{"compound": "Cu2Ge2PBi3", "space_group": "C2", "system": "on the lattice of Cu2Sn2PBi3", "method": "GGA-PBEsol", "DOS within ~0.2 eV of EF [states/eV per atom]": 0.250}
{"compound": "CuPdTi₂Hf₂", "space_group": "Cmmm, #65", "method": "GGA-PBEsol", "DOS within ~0.2 eV of EF [states/eV per atom]": 0.610}
{"compound": "TiCoAgAl", "space_group": "I-4m2", "method": "LDA", "DOS within ~0.2 eV of EF [states/eV per atom]": 0.891, "mean carrier speed at the Fermi energy [10⁵ m/s]": 2.314}
{"compound": "Ni₂CeSi₂", "space_group": "I4/mmm, #139", "method": "MS2", "DOS within ~0.2 eV of EF [states/eV per atom]": 1.027}
{"compound": "Lu2ScO2", "space_group": "I4/mmm", "method": "SOGGA", "DOS within ~0.2 eV of EF [states/eV per atom]": 0.909}
{"compound": "hcp Ni", "space_group": "P63/mmc", "system": "+1.5% uniaxial strain along [0001]", "method": "r²SCAN-L", "DOS within ~0.2 eV of EF [states/eV per atom]": 1.726, "mean carrier speed at the Fermi energy [10⁵ m/s]": 2.432, "DOS spin polarization near EF [%]": -81.25, "largest single-site spin moment (m_max) [μB]": 0.671, "E(ε) − E(0) [meV per atom]": 2.799, "σ (uniaxial, tension positive) [GPa]": 4.262, "lab value": "unstrained Ni (Fm-3m): ordered moment 0.62 μB (for Ni, neutron scattering)"}
{"compound": "NiAs-type ScTe", "system": "-2.4% uniaxial strain along [11-20]", "method": "HSE12s", "DOS within ~0.2 eV of EF [states/eV per atom]": 0.541, "mean carrier speed at the Fermi energy [10⁵ m/s]": 4.769}
{"compound": "Ir₂CoGe₄", "space_group": "C2/m, #12", "method": "AM05", "DOS within ~0.2 eV of EF [states/eV per atom]": 0.429, "DOS spin polarization near EF [%]": -14.67, "largest single-site spin moment (m_max) [μB]": 0.394}
{"compound": "Ba2IrAuIn4", "space_group": "Amm2", "method": "r²SCAN", "DOS within ~0.2 eV of EF [states/eV per atom]": 0.496}
{"compound": "Ga₄Ni₅Mn", "space_group": "P4/mmm, #123", "system": "at 5 GPa", "method": "LAK", "DOS within ~0.2 eV of EF [states/eV per atom]": 0.478, "DOS spin polarization near EF [%]": -21.97, "largest single-site spin moment (m_max) [μB]": 3.844}
{"compound": "InCr", "space_group": "Fd-3m, #227", "method": "r²SCAN", "DOS within ~0.2 eV of EF [states/eV per atom]": 0.464, "mean carrier speed at the Fermi energy [10⁵ m/s]": 6.590}
{"compound": "Al₂NiAg₂Ru₃", "space_group": "P4/mmm, #123", "system": "on the lattice of Ru3Ir2NiAl2", "method": "r²SCAN", "remark": "doubtful: the run may have ended in a false, metastable or unconverged electronic or spin state", "DOS within ~0.2 eV of EF [states/eV per atom]": 0.839, "DOS spin polarization near EF [%]": -23.29, "largest single-site spin moment (m_max) [μB]": 1.053}
{"compound": "MnPtCu2", "space_group": "P4/mmm", "system": "at 10 GPa", "method": "r²SCAN", "DOS within ~0.2 eV of EF [states/eV per atom]": 0.205, "mean carrier speed at the Fermi energy [10⁵ m/s]": 7.590, "DOS spin polarization near EF [%]": -11.56, "largest single-site spin moment (m_max) [μB]": 4.094}
{"compound": "Co₇Mn", "space_group": "P-6m2, #187", "method": "LDA", "remark": "doubtful", "DOS within ~0.2 eV of EF [states/eV per atom]": 1.150, "DOS spin polarization near EF [%]": -9.43, "polycrystalline shear modulus in the Voigt-Reuss-Hill approximation [GPa]": 143.7, "Young's modulus E in the Hill approximation [GPa]": 363.8, "second-order elastic constant C11 [GPa]": 457.9, "second-order elastic constant C12 [GPa]": 169.5}
{"compound": "SnCdCu₂O₄", "space_group": "Imm2, #44", "method": "GGA-PBEsol", "remark": "not the ground state", "DOS within ~0.2 eV of EF [states/eV per atom]": 0.370, "DOS spin polarization near EF [%]": -16.31, "largest single-site spin moment (m_max) [μB]": 0.407}
{"compound": "Pt₃Co₄Fe₃", "space_group": "P3m1, #156", "method": "vdW-DF2", "DOS within ~0.2 eV of EF [states/eV per atom]": 1.164, "DOS spin polarization near EF [%]": -67.52, "largest single-site spin moment (m_max) [μB]": 2.765}
{"compound": "IrMo₄Ti₅", "space_group": "P4/mmm, #123", "method": "WC", "DOS within ~0.2 eV of EF [states/eV per atom]": 1.236}
{"compound": "MoN", "space_group": "Pnma", "system": "-2.4% uniaxial strain along [001]", "method": "r²SCAN", "DOS within ~0.2 eV of EF [states/eV per atom]": 0.373, "E(ε) − E(0) [meV per atom]": 8.057, "σ (uniaxial, tension positive) [GPa]": -10.59}
{"compound": "HfSiTe", "space_group": "P4/nmm", "system": "on the lattice of HfSiSe", "method": "GGA-PBEsol", "DOS within ~0.2 eV of EF [states/eV per atom]": 0.237, "polycrystalline shear modulus in the Voigt-Reuss-Hill approximation [GPa]": 105.8, "Young's modulus E in the Hill approximation [GPa]": 265.5, "second-order elastic constant C11 [GPa]": 282.8, "second-order elastic constant C12 [GPa]": 146.3, "second-order elastic constant C13 [GPa]": 134.6}
{"compound": "Cd3PtGa3Ge2", "space_group": "P-62m", "method": "r²SCAN", "remark": "doubtful", "DOS within ~0.2 eV of EF [states/eV per atom]": 0.380}
{"compound": "Al₂PdIr₂MnTi₂", "space_group": "P-4m2, #115", "method": "r²SCAN", "DOS within ~0.2 eV of EF [states/eV per atom]": 0.292}
{"compound": "GeSn6C", "space_group": "R3m", "system": "at 2 GPa", "method": "GGA-PBEsol", "DOS within ~0.2 eV of EF [states/eV per atom]": 0.334}
{"compound": "Ti2ZrSe5Te", "space_group": "P3m1", "system": "+3% biaxial strain in the (0001) plane, other dimensions held", "method": "r²SCAN+rVV10", "remark": "doubtful: the average over energy may be far from the value at the Fermi level itself, and can even change the other way", "DOS within ~0.2 eV of EF [states/eV per atom]": 0.216}
{"compound": "CaCuO2", "space_group": "P4/mmm", "method": "GGA-PBEsol", "DOS within ~0.2 eV of EF [states/eV per atom]": 0.178, "mean carrier speed at the Fermi energy [10⁵ m/s]": 6.616}